{"compound": "IrPt3Si8", "space_group": "Pm-3m", "method": "MACE-MPA-0 (machine-learned potential)", "average volume per atom [A^3/atom]": 16.2}
{"compound": "Rb2HfIBr5", "space_group": "I4mm", "method": "r²SCAN", "remark": "without LO-TO splitting", "highest Γ-point phonon frequency [cm^-1]": 200}
{"compound": "CaFeRuGe2", "space_group": "I-4m2", "method": "HSE", "average volume per atom [A^3/atom]": 17.5}
{"compound": "SnGe3C2", "space_group": "P3m1", "system": "external pressure of 5 GPa", "method": "HISS", "density of states within about 0.2 eV of the Fermi energy [states/eV per atom]": 0.078}
{"compound": "Re2GaC", "space_group": "P63/mmc", "method": "r²SCAN", "formation energy from the elements [eV/atom]": 0.32}
{"compound": "Mg2GeSiP4", "space_group": "I-4", "method": "PET-OMat-S (machine-learned potential)", "G_Hill [GPa]": 32.75, "Young's modulus E in the Hill approximation [GPa]": 84.43, "elastic stiffness coefficient c11 [GPa]": 106.7, "elastic stiffness coefficient c12 [GPa]": 47.77, "elastic stiffness coefficient c13 [GPa]": 54.45, "elastic stiffness coefficient c33 [GPa]": 78.68}
{"compound": "K3RbCdAs2", "space_group": "R3m", "method": "WC", "calculated minimum vertical band gap [eV]": 0.693}
{"compound": "zircon-type scandium orthovanadate", "method": "AK13", "calculated minimum vertical band gap [eV]": 3.098, "measured": "optical gap = 3.49 eV (77 K, lowest band of the luminescence excitation spectrum)"}
{"compound": "IrPt4", "space_group": "I4/m", "system": "under uniaxial strain of -1% in the [110] direction", "method": "MS-PBEl", "density of states within about 0.2 eV of the Fermi energy [states/eV per atom]": 1.445, "strain energy per atom [meV/atom]": 1.301, "uniaxial tensile stress (negative in compression) [GPa]": -2.884}
{"compound": "KGeSb", "space_group": "P63mc", "method": "GGA-PBEsol", "remark": "without LO-TO splitting", "highest Γ-point phonon frequency [cm^-1]": 218}
{"compound": "CaB2C2", "space_group": "Pnnm", "method": "HISS", "calculated bandgap [eV]": 1.24}
{"compound": "Ru5Ni", "space_group": "P4/mmm", "method": "PET-OMat-S (machine-learned potential)", "elastic stiffness coefficient c44 [GPa]": 203.1, "νH": 0.266, "vL (polycrystal) [km/s]": 6.310, "aggregate shear-wave velocity VS [km/s]": 3.562, "Debye temperature from elastic wave velocities [K]": 497.0}